Calculated properties

1. Nb2ZnC (space group P63/mmc): r2SCAN+rVV10 V/N 14 A^3/atom
2. YHBr<sub>2</sub> (space group P6<sub>3</sub>/mmc, hexagonal): r2SCAN+D3(BJ) V/N 22 A^3/atom
3. MnScAlS2Se2 (space group P1): PBEsol V/N 24 A^3/atom
4. CaMgLaGa (space group F-43m): PBEsol V/N 27 A^3/atom
5. Li<sub>2</sub>HgPbTe<sub>4</sub> (space group I-42m, tetragonal): PET-MAD-S 1.6 (machine-learned potential) V/N 34 A^3/atom
6. Na<sub>2</sub>BaP<sub>2</sub> (space group I4/mmm, tetragonal): PBEsol V/N 24 A^3/atom
7. Ag<sub>2</sub>InBS<sub>4</sub> (space group I-4, tetragonal): r2SCAN V/N 20 A^3/atom
8. Se<sub>2</sub>S (space group C2, monoclinic): r2SCAN+D3(BJ) V/N 26 A^3/atom
9. SrCu<sub>2</sub>O<sub>2</sub> (space group I4<sub>1</sub>/amd, tetragonal), +1.6% [110] uniaxial strain: LDA V/N 14 A^3/atom
10. titanium ditelluride (TiTe<sub>2</sub>) (space group P6<sub>3</sub>/mmc, hexagonal): vdW-DF3-opt2 V/N 27 A^3/atom; vs observed: TiTe2 (P-3m1): volume 26.76 Å³/atom (diffraction)
11. ordered ZnS<sub>0.5</sub>Te<sub>0.5</sub> (space group P3m1, trigonal), +3% [11-20] uniaxial strain: MACE-MPA-0 (machine-learned potential) V/N 25 A^3/atom
12. Pb<sub>4</sub>CdSnTe<sub>6</sub> (space group P-3m1, trigonal): PET-MAD-S 1.6 (machine-learned potential) V/N 33 A^3/atom
13. Li<sub>2</sub>V<sub>2</sub>SeS<sub>5</sub> (space group P1, triclinic): HSE06 V/N 23 A^3/atom
14. CuPt-type GaSb<sub>0.5</sub>As<sub>0.5</sub>, superlattice with a 1 + 1 repeat: r2SCAN V/N 26 A^3/atom
15. GaBP<sub>2</sub> (space group P-4m2, tetragonal), at 2 GPa: HSE06 V/N 15 A^3/atom
16. IrRhPt<sub>4</sub>Al<sub>6</sub> (space group I4/mmm, tetragonal): HISS V/N 14 A^3/atom
17. Pd<sub>3</sub>S<sub>2</sub> (space group R32, rhombohedral): LDA V/N 16 A^3/atom
18. NbTi3C4 (space group Cmmm): PET-OMat-S (machine-learned potential) V/N 11 A^3/atom
19. ordered Si<sub>0.5</sub>Ge<sub>0.1</sub>Sn<sub>0.4</sub> (space group I-4m2, tetragonal), at 4 GPa: PBEsol+D3(BJ) V/N 24 A^3/atom
20. BaHN (space group I4mm, tetragonal): r2SCAN V/N 17 A^3/atom
21. In<sub>6</sub>AlAs<sub>6</sub>P (space group R3m, rhombohedral): r2SCAN V/N 27 A^3/atom
22. Ta3Tl (space group P4/mmm): r2SCAN V/N 19 A^3/atom
23. chalcopyrite BeSiN2 (space group I-42d), at 2.5 GPa: PET-OMat-S (machine-learned potential) V/N 8 A^3/atom; vs observed: BeSiN2 (Pna21) at ambient pressure: volume 8.36 Å³/atom (diffraction)
24. A15 Zr<sub>3</sub>Au: EAM (force field) V/N 23 A^3/atom; vs observed: volume 20.64 Å³/atom (diffraction)
25. Hf<sub>2</sub>N<sub>2</sub>S (space group P-3m1, trigonal), at 4 GPa: OFR2 V/N 14 A^3/atom
26. ordered In<sub>0.2</sub>Al<sub>0.8</sub>N (space group R3m, rhombohedral): MS0 V/N 11 A^3/atom
27. barium aluminum tantalate (Ba<sub>2</sub>AlTaO<sub>6</sub>) (space group Fm-3m, cubic), at 10 GPa: PET-OMat-S (machine-learned potential) V/N 12 A^3/atom
28. Fr<sub>2</sub>AgScBr<sub>2</sub>Cl<sub>4</sub> (space group I4/mmm, tetragonal): AM05 V/N 31 A^3/atom
29. Ba2SrPbS4 (space group P2/m): vdW-DF3-opt1 V/N 29 A^3/atom
30. Ag2Ga2STe3 (space group C2), at 1.5 GPa: HSE06 V/N 28 A^3/atom
31. Ti<sub>2</sub>NbSi<sub>2</sub> (space group P4/mbm, tetragonal), -3% [110] uniaxial strain: HSE06 V/N 15 A^3/atom
32. BaSrAl4S4Se4 (space group C222): PBEsol+D3 V/N 25 A^3/atom